PBE gives TiMnFe4 (P-6m2) (remark: doubtful) a density ρ of 7.279 g/cm3, a mean NN distance of 2.467 Å, a lattice constant a of 4.715 Å, a length of lattice vector c of 7.729 Å and a mean Ti-site bond distance (CN = 16) of 2.801 Å.

PBEsol gives tetragonal Ti2NbCN2 (#107) (on the lattice of Hf2NbCN2) a DOS within ~0.2 eV of EF of 0.382 states/eV per atom, an unscreened plasma energy averaged over polarisation directions of 6.085 eV, an ωp (basal plane) of 7.088 eV, a bare c-axis plasma frequency ωp,c of 3.255 eV, a direction-averaged ρλ of 8.795 10⁻¹⁶ Ω m² and an in-plane ρ0 × λ (⊥ c) of 6.690 10⁻¹⁶ Ω m².

As measured, unstrained K2PtBr4 (P4/mmm) has a highest zone-centre phonon of 232 cm⁻¹ (vibrational spectroscopy). PET-OMat-S (machine-learned potential) predicts that tetragonal potassium tetrabromoplatinate (K2PtBr4) (#123) (+2.4% biaxial strain in the (001) plane) (remark: without LO-TO splitting) has a top zone-centre optical mode of 218 cm-1.

MACE-MPA-0 (machine-learned potential) gives tetragonal Sn2Ge2TeO (#99) a ΔEf of -0.1 eV/atom.

In the lab, unstrained SiO2 (P3121) shows a volume of 12.58 Å³/atom (diffraction). PBEsol gives SiO2 (Ima2) (+1.6% biaxial strain in the (001) plane) a cell volume per atom of 19 Å^3/atom.

r2SCAN predicts that kappa-aluminum oxide (remark: doubtful) has a reciprocal of the direction-averaged inverse hole effective mass of 4.747 m_e.

rVV10 predicts that trigonal NbWAl10 (#149) (+1% biaxial strain in the (0001) plane) (remark: doubtful) has a DOS within ~0.4 eV of EF of 0.299 states/eV per atom.

LDA gives rhombohedral Ge3C (#160) a lowest zone-center optical phonon frequency (negative if imaginary) of 77.51 cm-1.

LDA predicts that monoclinic Li3Cu2SbO6 (#12) (remark: doubtful) has a DOS within ~0.4 eV of EF of 0.419 states/eV per atom.

As measured, MgF2 (P42/mnm) at ambient pressure has a band gap of 12.2 eV. GW (G0W0 from PBEsol) gives tetragonal magnesium fluoride (at 2.5 GPa) a calculated band gap of 11.7 eV.

HSE06 predicts that trigonal In6PAs5 (#156) has a calculated lowest direct band-gap energy E_dir of 0.504 eV.

In experiments on GeSb4Te7 (amorphous), the optical gap is 0.5 eV (film, optical transmission). HSE06@PBE predicts that hexagonal GST-147 (#164) (-1% biaxial strain in the (0001) plane) (remark: doubtful: the step to a band edge, which was taken from another method's bands, may not hold here) has a calculated band gap of 0.3 eV.

PBE gives TiV2NbO8 (Pmmm) a DOS within ~0.4 eV of EF of 0.491 states/eV per atom, a spin polarization ratio near the Fermi energy of 78.08 % and a largest local spin magnetic moment μ_spin of 1.302 μB.

HSEsol gives cubic PbTiO3 (Pm-3m) a calculated band gap of 2.7 eV.

PBEsol gives In2Ga3AlN6 (Cm) (+3% biaxial strain in the (001) plane) a cell volume per atom of 13 Å^3/atom.

PBE+D3 gives rhombohedral InAl3O6 (#155) (-2% biaxial strain in the (0001) plane) a calculated lowest direct band-gap energy E_dir of 4.039 eV.